Computed values

Compound; Space group; System; measured; Theory; Result
orthorhombic Hf4Au2Zn; Cmmm, #65; point defect Va_{Zn}⁰; -; DFT-r2SCAN; change in net magnetic moment per vacancy 0.00 Bohr magnetons
rhombohedral WSeS; R3m, #160; -; "WSeS (R3m): optical gap 1.84 eV (film, 1 layer, photoluminescence band centre); WSeS (alloy, P63/mmc): optical gap 1.77 eV (1 layer, micro-photoluminescence peak)"; DFT-HSE06; "computed minimum direct energy gap 2.14 eV; computed E_gap with SO coupling 1.54 eV"
triclinic Mo5ReAsTe7; P-1, #2; -; -; DFT-r2SCAN; E_form -0.2 eV per atom
Zr2AlN MAX phase; -; compare: mixture; -; LDA against the same mixture relaxed again; formation energy with respect to competing phases (LDA) 25 meV per atom
orthorhombic Sn7Ge3O20; Cmmm, #65; -; -; DFT-HSE06; "computed minimum direct energy gap 2.60 eV; computed E_gap with SO coupling 2.61 eV"
hexagonal LiCu3AlSbO6; P-6c2, #188; -; -; DFT-r2SCAN; "mass per unit volume 5.54 g/cm3; energy relative to the most stable decomposition products 5 meV per atom; cohesive energy Ec 4.68 eV per atom"
orthorhombic Th3UC4; Cmmm, #65; (201) surface plane; -; RPBE; nitrogen adsorption energy calculated with the RPBE functional -1.42 eV
triclinic Pb4O7; P-1, #2; -; -; DFT-HSE06; computed E_gap 2.0 eV
orthorhombic K2ReO3; Immm, #71; -; -; r2SCAN+rVV10; "maximum local magnetic moment 0.18 Bohr magnetons; μ0M 0.00 T; energy by which FM order is favored over the best competing order -20 meV per magnetic atom"
triclinic Sr8Ca7CrO16; P-1, #2; -; -; r2SCAN0; "maximum local magnetic moment 3.30 Bohr magnetons; μ0M 0.10 T; energy by which FM order is favored over the best competing order 0.0 meV per magnetic atom"
TeClF5; P1; (100) surface; -; r2SCAN+rVV10; surface energy per unit area 0.1 J m-2
CsCl-type LuRh; -; (110) surface plane; -; RPBE; "nitrogen adsorption energy calculated with the RPBE functional -0.24 eV; oxygen adsorption energy calculated with the RPBE functional -1.37 eV; RPBE adsorption energy difference E_ads(N) − E_ads(O) 1.13 eV"
corundum-type Mg4Ta2O9; -; point defect Cu_{i}; -; the study of a defect (r2SCAN, against HSE06's band edges, with one trapped carrier's self-interaction removed); "defect formation energy at mid-gap under the most favorable growth conditions 2.42 eV; formation energy of interstitial Cu at mid-gap, referenced to elemental Cu 2.42 eV"
orthorhombic Ca3GeS4; Fmm2, #42; -; -; DFT-r2SCAN; E_form -1.9 eV per atom
fergusonite LaNbO4; C2/c; neutral O vacancy; -; DFT-r2SCAN; change in net magnetic moment per vacancy 0.00 Bohr magnetons
tetragonal V2W2IrPt3; I-4m2, #119; (112) surface plane; -; DFT-r2SCAN; surface energy per unit area 2.9 J m-2
rhombohedral ZnScInSnO6; R3, #146; -; -; G0W0 with spin-orbit coupling; computed E_gap 4.2 eV
monoclinic Cu2SiS3; Cc, #9; (010) surface plane, against: water; -; HSE06, as a correction to r2SCAN+rVV10; "HSE06 ionisation potential (IP) 5.98 eV; HSE06 electron affinity 3.47 eV"
rhombohedral Rh2PtSn; R-3m, #166; -; -; DFT-r2SCAN; "mass per unit volume 13.90 g/cm3; energy relative to the most stable decomposition products 35 meV per atom; cohesive energy Ec 5.26 eV per atom; N(EF) 0.66 per eV per atom"
LaAsS; Pnma; -; -; r2SCAN+rVV10; atomic volume 24 Å³ per atom
monoclinic Si16O31; C2, #5; -; -; DFT-HSE06; computed E_gap 6.6 eV
monoclinic LiSr2AlSb2Se; P2/m, #10; -; -; DFT-r2SCAN; "mass per unit volume 4.38 g/cm3; energy relative to the most stable decomposition products 5 meV per atom; cohesive energy Ec 3.59 eV per atom"
Tl2CdGeTe4; I-42m; (110) surface; -; r2SCAN+rVV10; surface energy per unit area 0.3 J m-2
rhombohedral Sc9In2N8; R-3m, #166; no spin; -; r2SCAN+rVV10; atomic volume 13 Å³ per atom